Calculated properties

1. KNi3Bi4As (P6/mmm): r2SCAN meta-GGA enthalpy of formation -0.05 eV/atom
2. trirutile-type Li₂GeF₆: r2SCAN meta-GGA enthalpy of formation -2.97 eV/atom
3. PbMgZn₂Te₄ (R3m, No. 160): r2SCAN meta-GGA enthalpy of formation -0.64 eV/atom
4. NaZnPS₄ (I4̄, No. 82): r2SCAN+rVV10 enthalpy of formation -0.77 eV/atom
5. KInC₂O₆ (C2/c, No. 15): HSE06 hybrid DFT enthalpy of formation -1.21 eV/atom
6. Cs₂TiN₂ (Ibam, No. 72): r2SCAN+rVV10 enthalpy of formation -0.84 eV/atom
7. AuBe₂ (Fd3̄m, No. 227): r2SCAN meta-GGA enthalpy of formation -0.12 eV/atom
8. B2 YZn (Pm3̄m, No. 221): r2SCAN meta-GGA enthalpy of formation -0.39 eV/atom; vs experimental value: formation enthalpy -89.79 kJ/mol (powder, 298 K, zinc vapour pressure by dew point)
9. HgIBr (P4₂mc, No. 105): r2SCAN+D4 enthalpy of formation -0.43 eV/atom
10. NaC₂O₂ (P2₁/c, No. 14): r2SCAN+rVV10 enthalpy of formation -1.09 eV/atom
11. SrS₅O₁₆ (P1, No. 1): r2SCAN+rVV10 enthalpy of formation -1.52 eV/atom
12. KH₄ClF₄ (I4₁/a, No. 88): r2SCAN+rVV10 enthalpy of formation -1.81 eV/atom